Task: estimate the r2SCAN+rVV10 result for podlesnoite (BaCa2(CO3)2F2).
Answer: ρ 3.70 g/cm³, ΔE vs. competing phases -3 meV atom⁻¹ and cohesion energy 6.06 eV/atom
Experimentally, it has a density of 3.6 g/cm³ (podlesnoite, calculated from X-ray cell).

Q: What does HSE give for N-niobium(V) oxide in C2/m, monoclinic?
A: The atomic volume is 14 Å^3/atom.
Experimentally, Nb2O5 (C2/c) has a volume of 11.91 Å³/atom (diffraction).